Calculated properties

LDA predicts that ordered MnS0.5Se0.5 in P4mm ((001)-plane biaxial strain: +1.5%, cell clamped out of plane) has a maximum atom-resolved spin moment of 3.735 μ_B. optB86b-vdW gives γ-FeNaO2 (starting from the P41212 structure) (remark: not the ground state) a maximum atom-resolved spin moment of 3.927 μ_B. In experiments on FeNaO2 (β, Pna21), the ordered moment is 4.2 μB (for Fe, 290 K). rev-vdW-DF2 gives HgRu3C in Pm-3m (uniaxial strain ε = -1% along [110]) (remark: doubtful) a maximum atom-resolved spin moment of 0.000 μ_B, a strain energy per atom of 1.146 meV per atom and a stress along the uniaxial loading direction (positive for tension) of -2.673 GPa. r2SCAN gives PdCuNa4F8 in P-1 a maximum atom-resolved spin moment of 0.763 μ_B. PBEsol predicts that a 2D sheet of Bi2MnS4 (under an in-plane biaxial strain of -1%) has a maximum atom-resolved spin moment of 4.243 μ_B, a strain energy per atom of 1.785 meV per atom and a mean in-plane stress (σ_xx + σ_yy)/2 (negative in compression) of -1.371 N/m. PBEsol predicts that Ba3SrRu2O9 in P-3m1 (remark: doubtful) has a maximum atom-resolved spin moment of 0.225 μ_B. PBE predicts that In3Co20B6 in Fm-3m has a maximum atom-resolved spin moment of 1.220 μ_B. PBE+U gives Cr3ZnMgO8 in P6_3mc a maximum atom-resolved spin moment of 2.260 μ_B. HSE06 gives MnNBr in P-6m2 (remark: not the ground state) a maximum atom-resolved spin moment of 4.511 μ_B. LAK predicts that VOCl in Pmmn (-1.6% (001) biaxial strain) has a maximum atom-resolved spin moment of 1.862 μ_B. Measurements on VOCl (Pmmn) find an ordered moment of 1.3 μB (for V, roughly, at 2 K, by neutron diffraction, on a powder). PBEsol gives hexagonal perovskite NiRbCl3 (uniaxial strain ε = +1% along [0001]) a maximum atom-resolved spin moment of 1.425 μ_B. When unstrained NiRbCl3 (P63/mmc) is measured, the ordered moment is 1.3 μB (for Ni, at a low temperature, by neutron scattering). LDA predicts that CrNiO4 in Cmcm has a maximum atom-resolved spin moment of 1.002 μ_B. PBE predicts that antiperovskite GaFe3N (antiferromagnetic order between adjacent (111) planes) has a maximum atom-resolved spin moment of 1.760 μ_B and a relative energy vs. the run started from ferromagnetic order of 46.91 meV per Fe atom. HSE06 gives Ni2ZnO4 in I4_1/a a maximum atom-resolved spin moment of 0.922 μ_B. PBEsol gives LiLa2FeO6 in R-3 (-1.2% biaxial strain in the (0001) plane) a maximum atom-resolved spin moment of 2.270 μ_B, a strain energy per atom of 2.550 meV per atom and a mean in-plane stress (negative in compression) of -2.824 GPa. PBE+U predicts that Mn3TiLi2O8 in Cmc2_1 has a maximum atom-resolved spin moment of 3.830 μ_B. PBE+U predicts that Cs2Mn3HfF12 in R-3m has a maximum atom-resolved spin moment of 4.670 μ_B. PBE+U gives CrMn5O8 in P1 a maximum atom-resolved spin moment of 4.560 μ_B. PBE+U gives CoSr2Se3O9 in P-1 a maximum atom-resolved spin moment of 2.730 μ_B. PBE+U predicts that FeCsGe3O8 in C2 has a maximum atom-resolved spin moment of 4.250 μ_B. optB88-vdW+U gives ordered MnSe0.75Te0.25 in Pmm2 (uniaxial strain ε = -3.6% along [100]) a maximum atom-resolved spin moment of 4.420 μ_B. r2SCAN predicts that Mn2RbCsF8 in P4/nmm has a maximum atom-resolved spin moment of 3.780 μ_B. RPBE gives MnS2 in Pnnm ((001)-plane biaxial strain: +4.5%, cell clamped out of plane) a maximum atom-resolved spin moment of 1.726 μ_B. In experiments on unstrained MnS2 (pyrite, Pa-3), the ordered moment is 5 μB (for Mn). WC predicts that CoMgO2 in P3m1 (with the lattice vectors of MgMnO2) has a maximum atom-resolved spin moment of 2.407 μ_B. PBEsol predicts that YCeCu2Se4 in C2/m has a maximum atom-resolved spin moment of 0.867 μ_B. revPBE gives CrAgSSe in R3m a maximum atom-resolved spin moment of 2.808 μ_B. r2SCAN predicts that FeRbCl4 in P4/mmm has a maximum atom-resolved spin moment of 3.821 μ_B. vdW-DF-C09 predicts that ZrFeN2Cl in F222 has a maximum atom-resolved spin moment of 2.684 μ_B. HSE06 gives MnSb2F12 in P-1 a maximum atom-resolved spin moment of 4.648 μ_B. rev-vdW-DF2 gives CoSbO3 in P4mm a maximum atom-resolved spin moment of 2.530 μ_B. PBE+U predicts that MnCr2Cu3O6 in C2/m has a maximum atom-resolved spin moment of 4.070 μ_B. PBE gives NdGeSi in Imma (-4.5% biaxial strain in the (001) plane) a maximum atom-resolved spin moment of 3.053 μ_B and a mean in-plane stress (negative in compression) of -3.813 GPa.